We ran GGA-PBEsol on the (110) surface of fluorite-type CoSi2 [Fm-3m] (5.7 Å film) and found that its work function Φ is 4.9 eV. Measurements on CoSi2 (Fm-3m) find a work function of 4.62 eV (polycrystal).
We ran vdW-DF-cx on the (110) surface of Si3Ge2C3 [Fmm2] (11.9 Å film) and found that its work function Φ is 4.8 eV.
We ran HSE06 on ZrSiS(100) surface [P4/nmm] (t_film = 8.8 Å) and found that its work function Φ is 4.3 eV.
When TiTaAl4(010) surface [Amm2] (t_film = 9.7 Å) is calculated with GGA-PBE, the work function Φ is 4.3 eV.
When HfTiSi4(110) surface [F222] (t_film = 8.5 Å) is calculated with r²SCAN, the work function Φ is 4.1 eV.
When SnSb(100) surface [I-4m2] (t_film = 6.1 Å) is calculated with optB88-vdW, the work function Φ is 4.0 eV.
When NiCu2(111) surface [Fm-3m] (t_film = 15.9 Å) is calculated with GGA-PBE, the work function Φ is 5.0 eV.
When α′-CoFe(110) surface (t_film = 5.9 Å) is calculated with GGA-PBE, the work function Φ is 4.9 eV.
We ran revPBE on TaNbAsP(100) surface [Imm2] (t_film = 6.7 Å) and found that its work function Φ is 4.6 eV.
We ran LDA on a (111) thin film of Ti (≈14-Å-thick layer) and found that its work function Φ is 4.6 eV.
When TaWGe4(100) surface [Cmmm] (t_film = 4.7 Å) is calculated with GGA-PBEsol, the work function Φ is 4.5 eV.
When a sheet of HfPtSe2Te2 is calculated with LDA (remark: doubtful), the work function Φ is 4.6 eV.
We ran GGA-PBE on the (010) surface of MnVP2 [Pmn21] (5.3 Å film) (remark: doubtful) and found that its work function Φ is 4.7 eV.
When the (11-20) surface of α-MoB2 [P6/mmm] (7.5 Å film) is calculated with vdW-DF-cx, the work function Φ is 5.4 eV.
When the (010) surface of Ti2HfCN2 [Imm2] (8.7 Å film) is calculated with GGA-PBEsol, the work function Φ is 3.1 eV.
When a freestanding sheet of InAl2P3 [P3m1] (1-layer) is calculated with rVV10 (remark: doubtful), the work function Φ is 5.5 eV.
When a (110) thin film of ZrS (≈8-Å-thick layer) is calculated with GGA-PBEsol, the work function Φ is 3.2 eV.
We ran LDA on Nb2CO(11-20) surface [P-6m2] (t_film = 9.0 Å) and found that its work function Φ is 4.0 eV.
We ran r²SCAN on CuAl2-type Zr2Ni(101) surface (t_film = 4.0 Å) and found that its work function Φ is 3.5 eV.
We ran GGA-PBE on a freestanding sheet of PbSnSeS2 (remark: doubtful) and found that its work function Φ is 6.3 eV.
We ran GGA-PBEsol on WMoC(11-20) surface [P3m1] (t_film = 6.1 Å) and found that its work function Φ is 4.3 eV.
We ran GGA-PBE on a (001) thin film of YN (thickness ~12 Å, Sc replacing the outermost Y atoms) and found that its work function Φ is 4.1 eV.
When WOS(100) surface [Cmmm] (t_film = 13.8 Å) is calculated with GGA-PBEsol, the work function Φ is 4.8 eV.
We ran GGA-PBE on SrLaPd4As4(010) surface [C2/m] (t_film = 6.5 Å) and found that its work function Φ is 3.7 eV.
When the (10-10) surface of Pd2Si [P-62m] (22.2 Å film) is calculated with GGA-PBEsol, the work function Φ is 4.7 eV. Measurements on Pd2Si (P-62m) find a work function of 5.1 eV.
When TaN(10-10) surface [P63/mmc] (t_film = 7.5 Å) is calculated with vdW-DF-C09, the work function Φ is 4.1 eV. Experiment gives TaN (phase not stated) a work function of 4.3 eV (film, approximate, gate metal).
When Au4Ag(10-11) surface [R-3m] (t_film = 5.0 Å) is calculated with GGA-PBE, the work function Φ is 5.1 eV.
We ran r²SCAN on the (111) surface of δ′-LiAl3 [Pm-3m] (14.0 Å film) and found that its work function Φ is 3.9 eV.
We ran r2SCAN+rVV10 on a freestanding sheet of C [R-3m] (number of layers: 2) and found that its work function Φ is 4.3 eV. In experiments on C (P63/mmc), the work function is 4.8 eV (film, 7 layers, Kelvin probe force microscopy in ultra-high vacuum).
We ran revPBE on PtPdGeSi(010) surface [Pmc21] (t_film = 6.1 Å) and found that its work function Φ is 4.0 eV.
We ran GGA-PBE on WC-type TaC(11-20) surface (t_film = 10.7 Å) and found that its work function Φ is 4.1 eV. When TaC (Fm-3m) is measured, the work function is 3.7 eV (in vacuum, approximate).
When the (010) surface of IrNiGeSi [Pmc21] (11.8 Å film) is calculated with GGA-PBEsol, the work function Φ is 4.9 eV.